DFT results

Compound	Space group	Case	Method	Remark	Result	observed
Fe3Co2Pt	P2/m	biaxially strained by +1.5% in the (001) plane, cell otherwise fixed	DFT-PBE	-	mean nearest-neighbour distance 2.471 Å; minimum first-shell distance around Pt 2.628 Å; maximum first-shell Pt–neighbour separation r_max 2.713 Å	-
Nb2Mo2Se5S	Pm	(001) biaxial strain, ε = +2.4%	GFN1-xTB (tight binding)	-	density of electronic states g(E) within roughly 0.2 eV on either side of the Fermi level 0.518 states/eV per atom; E_strain 7.548 meV atom⁻¹; mean in-plane stress σ∥ (positive = tensile) 2.366 GPa	-
KLaTi2O6	Amm2	at 4 GPa	PBE0	-	calculated direct band gap 4.248 eV	-
PbGe2SiS5	Cm	-	MACE-MPA-0 (machine-learned potential)	-	softest optical mode frequency at q = 0 (negative if unstable) -323.5 cm⁻¹	-
InGaAs2	P3m1	at 6 GPa	PW91	doubtful: the gap is so narrow that the bands may be crossed or inverted	calculated direct band gap 0.017 eV	Ga0.5In0.5As (alloy, F-43m) at ambient pressure: band gap 0.81 eV
SrCaTe2	R-3m	-	HSE06@PBE	-	calculated direct band gap 3.299 eV	-
In2AlPSb2	Cm	(001) biaxial strain, ε = -0.8%	PET-OMAD-S (machine-learned potential)	-	volume 28.9 Å³/atom	-
wurtzite AlAs	P63mc	+3% biaxial strain in the (0001) plane	CHGNet 0.3.0 (machine-learned potential)	without LO-TO splitting	highest-frequency Γ mode without LO–TO splitting 213 cm⁻¹	unstrained AlAs (zinc blende, F-43m): highest zone-centre phonon 363 cm⁻¹ (Raman)